Simulation summary

## ordered Sn₀.₈₇₅Si₀.₁₂₅C in P3m1, trigonal
WC results
remark: doubtful
density of states N(E) averaged over approximately EF ± 0.4 eV: 0.193 states/eV per atom

## InLiS in C2/m, monoclinic
MACE-MPA-0 (machine-learned potential) results
mean atomic volume: 26.6 Å³/atom

## 33R-SiC, +1.6% strain applied along the [0001] axis
Tersoff (force field) results
elastic strain energy: 4.387 meV per atom
uniaxial normal stress (compression negative): 8.632 GPa

## La₂CrO₆ in I4̄2m, tetragonal
PET-OMAD-S (machine-learned potential) results
lowest Γ-point phonon frequency excluding acoustic modes (imaginary reported as negative): -65.37 1/cm

## ZrTi4N5 in R-3m
PET-OMat-S (machine-learned potential) results
ΔHf: -1.76 eV/atom

## Zn6Se5Te in R3
PW91 results
electron band mass: 0.11 m_e

## cubic perovskite YAlO₃
DFT-r2SCAN results
ΔHf: -3.53 eV/atom
experimental value: YAlO3 (perovskite, Pnma): formation enthalpy -3.7589 eV/atom (298 K)

## Cs₂SiF₆ in Fm3̄m, cubic, using the Tl₂SiF₆ cell parameters
DFT-r2SCAN results
computed Eg (direct): 8.958 eV

## wurtzite GaN, (112̄0) in-plane biaxial strain of +3%
DFT-PBE results
remark: without LO-TO splitting
ω_max(Γ): 612 1/cm
experimental value: unstrained GaN (P63mc): highest zone-centre phonon 692 cm⁻¹ (300 K, inelastic x-ray scattering)

## Ni₃Cu₂Al₅ in P4/mmm, tetragonal, -3% strain applied along the [110] axis
DFT-PBE results
remark: doubtful
elastic strain energy: 6.225 meV per atom

## ZrPtSi in F-43m
PET-OMat-S+D3(BJ) (machine-learned potential) results
compression modulus: 160 GPa

## HfSnSe4, sheet, +2% uniaxial strain along a shortest lattice vector
optB86b-vdW results
computed band gap Eg: 0.00 eV

## NbO₂ in I4₁/amd, tetragonal
DFT-PBEsol results
mean atomic volume: 11.9 Å³/atom
experimental value: NbO2 (I41/a): volume 11.68 Å³/atom (diffraction)

## ordered PbS₀.₉Se₀.₁ in C2/m, monoclinic, +3% strain applied along the [001] axis
DFT-r2SCAN results
mean atomic volume: 27.2 Å³/atom

## Na2Be3S4 in P-6m2, +1.2% biaxial strain in the (0001) plane
DFT-PBE results
remark: doubtful
reciprocal of the direction-averaged inverse hole effective mass: 0.772 m_e

## InGaPSb in P3m1, trigonal, (0001) in-plane biaxial strain of -2.4%
DFT (LDA) results
elastic strain energy: 14.07 meV per atom
average of the two in-plane principal stresses (tension taken as positive): -3.703 GPa

## ScAuGe in P6₃mc, hexagonal
DFT-r2SCAN results
remark: doubtful
density of states N(E) averaged over approximately EF ± 0.2 eV: 0.132 states/eV per atom

## NaSb in P2₁/c, monoclinic, (100) in-plane biaxial strain of -2.4%
DFT-PBEsol results
electron band mass: 0.25 m_e

## GeSiCSn in Pmn21, -2% uniaxial strain along [001]
r2SCAN+rVV10 results
computed Eg (direct): 0.378 eV

## Mg3CTe in Pm-3m, +0.8% biaxial strain in the (001) plane
DFT-PBEsol results
remark: without LO-TO splitting
ω_max(Γ): 535 1/cm

## ordered Zr₀.₈Hf₀.₂O₂ in Immm, orthorhombic
r2SCAN+D3(BJ)-ATM results
mean atomic volume: 10.9 Å³/atom

## face-centered cubic Ru
DFT-r2SCAN results
mean atomic volume: 13.6 Å³/atom
experimental value: Ru (P63/mmc): volume 13.57 Å³/atom (diffraction)

## PbZrO3 in I4/mcm
MS2 results
computed Eg (direct): 2.251 eV

## ordered Sn₀.₅Ge₀.₅ in F4̄3m, cubic, (110) in-plane biaxial strain of -1%
PET-OMat-S (machine-learned potential) results
mean atomic volume: 29.6 Å³/atom

## α-Sn, +0.8% strain applied along the [001] axis
DFT-PBE results
density of states N(E) averaged over approximately EF ± 0.2 eV: 0.088 states/eV per atom

## RuCo₂PtSi₈ in P2/m, monoclinic
DFT-PBEsol results
⟨d⟩ from the Pt site to its 8 NNs: 2.492 angstrom

## LaBiAl₂O₆ in I4̄2m, tetragonal
DFT-PBE results
ΔHf: -2.64 eV/atom

## NiCoPt₂ in Cmmm, orthorhombic, (010) in-plane biaxial strain of +1%
DFT-PBEsol results
a: 5.398 angstrom
cell length b: 7.140 angstrom
c: 2.697 angstrom
mass density: 16.22 g cm⁻³
mean distance to the closest neighbouring atom: 2.613 angstrom
shortest Ni–X distance (X in the first shell): 2.613 angstrom

## Ga₄TeSeS₂, two-dimensional structure
DFT-r2SCAN results
computed band gap Eg: 1.91 eV

## InFeO3 in P63/mmc, -1% biaxial strain in the (0001) plane
DFT-PBEsol results
magnetization M: 0.54 μB/atom

## ordered Si₂.₅Ge₀.₅C₂ in R3m, rhombohedral
PET-MAD-S 1.6 (machine-learned potential) results
lowest Γ-point phonon frequency excluding acoustic modes (imaginary reported as negative): 47.13 1/cm

## BiSbSeTe₂, two-dimensional structure, uniaxial strain of +3% parallel to the shortest primitive vector, no Poisson relaxation
DFT-r2SCAN results
ionization potential (IP): 5.39 eV